Simulation summary

| Crystal | Space group | System | Functional | Result | measured |
|---|---|---|---|---|---|
| orthorhombic Pd3Ta | Pmmn, No. 59 | - | HSE06 hybrid DFT | density of states within about 0.2 eV of the Fermi level 0.378 states/eV per atom; shear modulus (Hill average) 76.99 GPa; Young's modulus (Hill average) 207.3 GPa; Poisson's ratio (Hill average) 0.346; longitudinal speed of sound in a polycrystal 4.891 km/s; transverse speed of sound in a polycrystal 2.370 km/s | - |
| tetragonal Ni2ReTi3 | P4/mmm, No. 123 | uniaxial [100] strain of +3%, laterally clamped | r2SCAN meta-GGA | mean distance to the nearest neighbour 2.637 Å; shortest distance from Ni to its first shell of neighbours 2.608 Å; longest distance from Ni to its first shell of neighbours 3.183 Å | - |
| InGaS2 | C2 | - | DFT-LDA | volume 24 Å³/atom | - |
| β-moly disilicide | - | (10-10) plane strained biaxially by -2.4% | HSE06 hybrid DFT | theoretical band gap 0.5 eV | - |
| wurtzite CdSe | P63mc | +1% biaxial strain in the (10-10) plane | DFT (PBEsol) | volume 28 Å³/atom | unstrained CdSe (P63mc): volume = 28.05 Å³/atom (diffraction) |
| tetragonal Al2CuAuSe4 | I-4, No. 82 | applied [100]–[001] shear of +3.38% | HSE06 hybrid DFT | mean distance to the nearest neighbour 2.427 Å; shortest distance from Au to its first shell of neighbours 2.570 Å; longest distance from Au to its first shell of neighbours 2.663 Å | - |
| LiCuSc2Te4 | I-42m | - | optB88-vdW | elastic constant C13 31.91 GPa; elastic constant C33 45.76 GPa; elastic constant C44 9.61 GPa; Poisson's ratio (Hill average) 0.395; longitudinal speed of sound in a polycrystal 3.307 km/s; transverse speed of sound in a polycrystal 1.377 km/s | - |
| rhombohedral potassium niobium oxide | R-3, No. 148 | - | DD-r²SCANH | theoretical band gap 6.8 eV | - |